{"compound": "ordered CdSe0.8Te0.2", "space_group": "R3m", "system": "(11-20) in-plane biaxial strain of +1%", "method": "Stillinger-Weber (force field)", "energy relative to the unstrained cell [meV/atom]": 1.774, "mean in-plane stress, positive in tension [GPa]": 0.975}
{"compound": "Pb2SiO4", "space_group": "Pnma", "method": "GGA-PBEsol", "formation energy [eV per atom]": -1.92, "experiment": "Pb2SiO4 (phase not stated): formation enthalpy = -329.3 kcal/mol (298 K)"}
{"compound": "V2ZnO4", "space_group": "I41/amd", "system": "(001) in-plane biaxial strain of +1%", "method": "GGA-PBEsol", "density of states within about 0.4 eV of the Fermi level [states/eV per atom]": 0.642, "largest spin moment on one atom [μB]": 1.532, "energy relative to the unstrained cell [meV/atom]": 1.496, "mean in-plane stress, positive in tension [GPa]": 2.438, "experiment": "unstrained V2ZnO4 (I41/amd): ordered moment = 0.65 μB (for V, 1.8 K, neutron powder diffraction)"}
{"compound": "NiCo6Ti5", "space_group": "Immm", "system": "1.5 GPa", "method": "TPSS", "density of states within about 0.4 eV of the Fermi level [states/eV per atom]": 0.802}
{"compound": "C16H11ClO", "space_group": "P1", "method": "rVV10", "volume [Å³ per atom]": 9.9, "experiment": "volume = 10.22 Å³/atom (100 K, diffraction)"}
{"compound": "Co8W2MoTa", "space_group": "P3m1", "method": "GGA-PBEsol", "elastic constant C44 [GPa]": 111.0, "Poisson's ratio (Hill average)": 0.296, "longitudinal speed of sound in a polycrystal [km/s]": 6.120, "transverse speed of sound in a polycrystal [km/s]": 3.291, "elastic Debye temperature [K]": 481.3}
{"compound": "C5H10N2O5", "space_group": "C2/c", "method": "r2SCAN+D3(BJ)", "electron effective mass [electron masses]": 6.17}
{"compound": "As4Te5", "space_group": "P21/m", "system": "1 GPa", "method": "mBJ", "theoretical smallest direct gap [eV]": 1.060}
{"compound": "CuZn7O8", "space_group": "P4/mmm", "method": "GGA-PBEsol", "formation energy [eV per atom]": -1.24}
{"compound": "Ga2Ru3B2", "space_group": "Cmmm", "method": "TM", "formation energy [eV per atom]": -0.31}
{"compound": "Nb2VS4Te2", "space_group": "P3m1", "method": "rev-vdW-DF2", "density of states within about 0.2 eV of the Fermi level [states/eV per atom]": 0.907, "spin polarisation near the Fermi level [%]": 1.92, "largest spin moment on one atom [μB]": 0.838}
{"compound": "ordered Mg0.5Cd0.5Y3Al2", "space_group": "P4/mmm", "method": "HSE", "formation energy [eV per atom]": -0.43}
{"compound": "Zn5Mg2O7", "space_group": "Imm2", "system": "ordered Imm2 structure with 43% unlike-atom pairs", "method": "GGA-PBEsol", "energy relative to the Imm2 order with 29% unlike pairs [meV/atom]": -2.551}
{"compound": "TiCoGe", "space_group": "P-62m", "method": "GGA-PBEsol", "density of states within about 0.2 eV of the Fermi level [states/eV per atom]": 0.824, "spin polarisation near the Fermi level [%]": 5.22, "largest spin moment on one atom [μB]": 0.117}
{"compound": "PbRuLa3", "space_group": "Pm-3m", "method": "GGA-PBEsol", "Poisson's ratio (Hill average)": 0.295, "longitudinal speed of sound in a polycrystal [km/s]": 3.475, "transverse speed of sound in a polycrystal [km/s]": 1.873, "elastic Debye temperature [K]": 197.6}
{"compound": "C16H24Cl2N2O4", "space_group": "P-1", "system": "(001) in-plane biaxial strain of -1%", "method": "HISS", "theoretical band gap [eV]": 2.95}